According to DD-r²SCANH, trigonal Al1 As1 Cs1 H1 (P3m1, no. 156) (+0.8% biaxial strain in the (0001) plane) has a calculated minimum vertical band gap of 3.089 eV.
According to rVV10, triclinic As10 Fe4 O22 Pb1 (P-1, no. 2) (-1% biaxial strain in the (001) plane) (remark: not the ground state) has a calculated energy gap of 0.24 eV.
According to HSE06@PBE, trigonal Al1 Ga1 N2 (P3m1, no. 156) (+2.4% uniaxial strain along [0001], other dimensions held) has a calculated minimum vertical band gap of 3.914 eV.
At the HSE03 level, Al5P4Sb (R3m) (-0.75% uniaxial strain along [0001]) shows a calculated minimum vertical band gap of 1.262 eV.
According to PET-OMat-S (machine-learned potential), triclinic Cs1 S3 Sn1 (P-1, no. 2) has a formation energy of -0.73 eV atom⁻¹.
At the rMS-RPBEl level, Hg3Sn3Se4Te2 (C2/m) shows a density of electronic states g(E) within roughly 0.4 eV on either side of the Fermi level of 0.304 states/eV per atom.
According to PBEsol, Pb5HgSe3Te3 (P3m1) has a calculated energy gap of 0.34 eV.
At the PBEsol level, rhombohedral Cr1 N5 V1 W3 (R3m, no. 160) (at 3 GPa) (remark: not the ground state) shows a V/N of 9.3 A^3/atom.
At the r²SCAN+D3(BJ) level, orthorhombic bismuth sulfide (-1% uniaxial strain along [001]) shows an effective mass of electrons of 0.50 m₀. When Bi2S3 (Pnma) is measured, the electron mass is 0.76 m_e (polycrystal, 3.4e+19 carriers per cm³, 295 K).
According to SevenNet-l3i5 (machine-learned potential), orthorhombic Ca3 N3 Ti1 (Cmcm, no. 63) has a V/N of 16.6 A^3/atom.
According to r2SCAN, cubic F6 Ga1 W1 (F-43m, no. 216) has a mass per unit volume of 4.206 g cm⁻³, an average nearest-neighbor distance of 2.028 angstrom and an average distance from the F site to the atoms in its nearest-neighbour shell of 1.896 angstrom.
At the HSE06 level, tetragonal Ga2 V1 Zn1 (I-4m2, no. 119) (+2.4% uniaxial strain along [001]) shows a calculated energy gap of 0.00 eV.
According to HSE06, rhombohedral O2 Rb1 Sm1 (R-3m, no. 166) (-1.5% uniaxial strain along [0001]) has a calculated energy gap of 0.00 eV.
According to r2SCAN, cubic Co1 Nb1 Ta1 Ti1 (F-43m, no. 216) has a density of electronic states g(E) within roughly 0.2 eV on either side of the Fermi level of 1.024 states/eV per atom, an arithmetic mean of the Voigt and Reuss shear moduli of 63.82 GPa, a Young's modulus (Voigt–Reuss–Hill average) of 171.5 GPa, a single-crystal elastic constant C11 of 308.6 GPa, a single-crystal elastic constant C12 of 119.5 GPa and a single-crystal elastic constant C44 of 48.83 GPa.
At the N12 level, orthorhombic N1 P1 Ru1 (Pmn21, no. 31) (Pm order) shows a calculated energy gap of 0.00 eV.
According to OFR2, tetragonal O3 Y4 (I4/mmm, no. 139) has a formation energy of -2.50 eV atom⁻¹.
According to r2SCAN, Cd2Pb2SeTe3 (Amm2) has a V/N of 39.4 A^3/atom.
At the MEAM (force field) level, tetragonal Ni3 Ti5 (P4/mmm, no. 123) (-1.2% biaxial strain in the (001) plane) shows a V/N of 14.1 A^3/atom.
At the PBEsol level, hexagonal Al2 Pu1 (P6/mmm, no. 191) (remark: not the ground state; without LO-TO splitting) shows a highest phonon wavenumber at q = 0 (without LO–TO splitting) of 326 cm-1.
At the r²SCAN+rVV10 level, B2 IrAl (-0.75% biaxial strain in the (111) plane) shows a density of electronic states g(E) within roughly 0.2 eV on either side of the Fermi level of 0.241 states/eV per atom, a ΔE vs. the undeformed cell of 2.426 meV/atom and a ⟨σ∥⟩ (tension positive) of -3.878 GPa.
At the HSE06 level, AgCS3 (R-3c) (remark: doubtful: it includes the strain energy of another functional's geometry) shows a formation energy of 0.32 eV atom⁻¹.
At the r2SCAN level, orthorhombic As4 Be1 Ge2 Hg1 (Aem2, no. 39) shows a mass per unit volume of 6.025 g cm⁻³, an average nearest-neighbor distance of 2.389 angstrom, a lattice constant a of 8.038 angstrom, a lattice constant b of 8.043 angstrom and a unit-cell parameter c of 11.16 angstrom.
At the r2SCAN level, rhombohedral Cu1 F6 K1 (R-3, no. 148) shows a bulk modulus of 22 GPa.
According to PET-MAD-S 1.6 (machine-learned potential), tetragonal Au1 Pd6 Pt1 (P4/mmm, no. 123) has a bulk modulus of 168 GPa.
At the r2SCAN level, trigonal Al1 Ga5 N2 P4 (P3m1, no. 156) shows a mass per unit volume of 4.239 g cm⁻³, an average nearest-neighbor distance of 2.165 angstrom, a lattice constant a of 3.650 angstrom, a unit-cell parameter c of 17.91 angstrom and an average P-site bond length (4 nearest neighbors) of 2.302 angstrom.
According to HSE06, tetragonal Al1 Ga1 Rh4 Sc2 (P4/mmm, no. 123) has a V/N of 14.7 A^3/atom.
At the r2SCAN level, trigonal In2 Pb7 (P-31m, no. 162) shows a mass per unit volume of 10.24 g cm⁻³, an average nearest-neighbor distance of 3.482 angstrom, a lattice constant a of 6.049 angstrom, a unit-cell parameter c of 8.596 angstrom and an average Pb-site bond length (12 nearest neighbors) of 3.501 angstrom.
According to r2SCAN, tetragonal B1 Ni2 Rh4 Ti2 (I4/mmm, no. 139) has a V/N of 12.6 A^3/atom.
According to TM, monoclinic B1 C1 Nb6 Si2 (C2/m, no. 12) has a calculated energy gap of 0.00 eV.
At the r2SCAN level, orthorhombic Fe3 Ga3 Hf1 Ir3 Ti2 (Imm2, no. 44) shows a mass per unit volume of 12.45 g cm⁻³, an average nearest-neighbor distance of 2.576 angstrom, a lattice constant a of 4.257 angstrom, a lattice constant b of 12.77 angstrom, a unit-cell parameter c of 6.027 angstrom and an average Ir-site bond length (14 nearest neighbors) of 2.781 angstrom.
According to optB88-vdW, tetragonal As1 Br2 Ca3 Cl1 (P4/mmm, no. 123) has a V/N of 28.8 A^3/atom.
At the GFN1-xTB (tight binding) level, orthorhombic Al1 As1 Ga1 P1 (Pmm2, no. 25) (-3% biaxial strain in the (001) plane) shows a V/N of 21.5 A^3/atom.